Calculated properties

Crystal & Symmetry & Theory & Remark & Result & measured \\
\hline
pyrochlore Yb₂Ti₂O₇ & - & DFT (PBE) & - & Yb spin moment 0.77 μ_B & ordered moment 0.87 μB (for Yb, neutron powder diffraction) \\
cubic Cs₂SnI₆ & Fm3̄m & vdW-DF2 & - & heat of formation -0.96 eV atom⁻¹ & - \\
LuPd3 & Pm-3m & DFT (r2SCAN) & - & cell length a 4.069 Å & a = 4.036 Å (diffraction) \\
orthorhombic YNiGe₃ & Cmmm & RPBE & - & average volume per atom 18.8 Å3/atom & - \\
Co2TiGa & Fm-3m & vdW-DF-cx & - & cell length a 5.765 Å & a = 5.844 Å (diffraction) \\
monoclinic CdSiO₃ & - & LAK & - & calculated direct band gap 3.39 eV & band gap 5.1 eV (powder, 10 K, synchrotron UV-VUV luminescence excitation edge) \\
FeB-type ThSi & - & r²SCAN+rVV10 & - & heat of formation -0.73 eV atom⁻¹ & formation enthalpy -126 kJ/mol (298 K) \\
alpha-MnS & - & BEEF-vdW & in its own antiferromagnetic order & magnetic moment per atom 0.00 μB per atom & - \\
barite-type KClO₄ & - & BLYP & - & calculated direct band gap 5.29 eV & band gap 6.0 eV (approximate value) \\
B2 HfCo & Pm3̄m & hybrid DFT (HSE06) & - & cell length a 3.207 Å & a = 3.164 Å (diffraction) \\
tetragonal NaInTe₂ & I4/mcm & r²SCAN+D3 & - & average volume per atom 30.7 Å3/atom & volume 31.53 Å³/atom (diffraction) \\
orthorhombic CsSmCdSe₃ & Cmcm & r²SCANh & - & cell length a 4.336 Å; b-axis lattice constant 16.102 Å; c lattice constant 11.308 Å & a = 4.3, b = 15.779, c = 11.201 Å (153 K, diffraction, on the paper's own axes) \\
Ta & Im-3m & revTPSS & - & bulk modulus B_0 210 GPa & bulk modulus 196.1 GPa (300 K, Rydberg-Vinet fit, updated ruby pressure scale, diamond anvil cell XRD) \\
vacancy-ordered double perovskite Cs₂SnBr₆ & Fm3̄m & HSE06+D3 & - & calculated VBM–CBM gap 2.46 eV & - \\
Ni2NbAl & Fm-3m & BEEF-vdW & - & magnetic moment per atom 0.00 μB per atom & - \\
α-MgH₂ & - & HSEsol & - & cell length a 4.460 Å; c lattice constant 2.993 Å & a = 4.501, c = 3.01 Å (α, rutile) \\
B3 BeS & - & optB88-vdW & - & average volume per atom 14.4 Å3/atom & - \\
NaCl-type ThN & - & rVV10 & - & cell length a 5.226 Å & a = 5.15 Å (diffraction) \\
euclase (BeAlSiO₄(OH)) & - & HSE06+D3 & - & static k value 6.4 & static permittivity 6.64 (a mean over directions, by parallel-plate capacitance, on a single crystal) \\
orthorhombic KFeO₂ & Pbca & DFT (r2SCAN) & - & cell length a 5.560 Å; b-axis lattice constant 11.167 Å; c lattice constant 15.913 Å & a = 5.6, b = 11.26, c = 15.941 Å (320 K, neutron powder diffraction, on the paper's own axes) \\
monoclinic Ga₄SnSe₇ & Pc & optB88-vdW & - & average volume per atom 27.3 Å3/atom & volume 26.25 Å³/atom (293 K, diffraction) \\
CsCl-type YMg & - & revPBE+D3 & - & cell length a 3.733 Å & a = 3.79 Å (CsCl type, 298 K) \\
beta1-Ni₃Si & - & rev-vdW-DF2 & - & magnetic moment per atom 0.00 μB per atom & - \\
orthorhombic Cr₂SiO₄ & Fddd & hybrid DFT (HSE06) & - & calculated direct band gap 3.98 eV & - \\